Within r²SCAN+U+rVV10, monoclinic KMgFe2Cl8 in C2/m is found to have a magnetisation of 0.33 T and a spin polarisation at Fermi level of -100 %.
rhombohedral CsPbCo2Cl8 in R-3 was studied in r²SCAN+U+rVV10, where its magnetisation equals 0.24 T and its spin polarisation at Fermi level equals 26 %.
monoclinic Fe2Pd2Pt5 in C2/m was studied in r2SCAN, where its magnetisation equals 0.80 T and its spin polarisation at Fermi level equals -41 %.
As measured, MnFeCoAl (F-43m) has a saturation moment per atom of 0.775 μB (5 K, SQUID magnetometry). Within r2SCAN, cubic MnFeCoAl in F-43m is found to have a magnetisation of 0.73 T and a spin polarisation at Fermi level of 90 %.